First-principles data

| formula | symmetry | system | functional | average volume per atom [A^3/atom] | lab value |
|---|---|---|---|---|---|
| ScAl2B5As8 | Cm | - | r2SCAN | 17.2 | - |
| CdTe | - | - | PBE | 36.6 | volume = 34.01 Å³/atom (diffraction) |
| wurtzite InAs | P63mc | - | GFN1-xTB (tight binding) | 28.1 | InAs (F-43m): volume = 27.79 Å³/atom (diffraction) |
| CdSn3O4 | #25 | at 4.5 GPa | r²SCAN+D3(BJ) | 15.5 | - |